[DFT (LDA)] BaCuSF (space group P4/nmm): formation energy per atom = -2.21 eV atom⁻¹
[DFT-r2SCAN] orthorhombic BaMnF4 (space group #36): Mn spin moment = 4.17 Bohr magnetons; vs lab value: ordered moment 4.8 μB (for Mn, neutron diffraction)
[BLYP] C54 TiSi2 (space group Fddd): unit-cell edge length a = 4.905 angstrom, cell parameter along the b axis = 8.490 angstrom, unit cell dimension c = 8.631 angstrom; vs lab value: a = 4.8, b = 8.27, c = 8.55 Å (quoted from Rosenkranz and Frommeyer, on the paper's own axes)
[G₀W₀@r2SCAN] orthorhombic Ba2YGaTe5 (space group #36), geometry: r2SCAN-rVV10: computed min. direct gap = 1.48 eV; vs lab value: band gap 1.08 eV (powder, diffuse reflectance)
[r2SCAN+rVV10] orthorhombic CeRhAs (space group #62) (remark: in its own antiferromagnetic order): magnetic moment = 0.00 μB/atom
[r2SCANh] monoclinic Cs2Hg3I8 (space group #8): computed energy gap = 2.74 eV
[DFT-PBEsol] Cu3Au-type CrPt3: unit-cell edge length a = 3.862 angstrom; vs lab value: a = 3.874 Å (quoted Cr-Cr distance along the cube edge)
[optB86b-vdW] zinc-blende CdTe (space group F-43m): B0 = 39 GPa; vs lab value: bulk modulus 42 GPa (cubic ZnS type, mean cation polyhedral modulus, equals crystal's by symmetry)
[DFT-PBEsol] ZB GaAs: formation energy per atom = -0.32 eV atom⁻¹; vs lab value: formation enthalpy -17 kcal/mol (298 K)
[rev-vdW-DF2] CuNb3O8 (space group P21/c): formation energy per atom = -2.50 eV atom⁻¹
[vdW-DF3-opt2] NbSe3 (space group P21/m): formation energy per atom = -0.71 eV atom⁻¹
[DFT-r2SCAN] triclinic CuWO4: shear modulus (isotropic average) = 57.5 GPa, ν_iso = 0.291, c11 = 193 GPa, c12 = 111 GPa, c44 = 77.6 GPa, c66 = 76.6 GPa
[HSE06+D3] tetragonal HgF (space group #139): cell volume per atom = 18.5 A^3/atom; vs lab value: volume 18.25 Å³/atom (diffraction)
[HISS] rhombohedral Tl3AsSe3 (space group #160), geometry: r2SCAN-rVV10: computed energy gap = 1.14 eV; vs lab value: band gap 1.3 eV
[r2SCAN0] orthorhombic EuMnO3 (space group #62): unit-cell edge length a = 5.845 angstrom, cell parameter along the b axis = 7.405 angstrom, unit cell dimension c = 5.341 angstrom; vs lab value: a = 5.866, b = 7.448, c = 5.34 Å (diffraction, on the paper's own axes)
[r2SCAN+D4] marcasite-type FeSe2 (space group #58): c33 = 251 GPa, c44 = 80.3 GPa, c66 = 121 GPa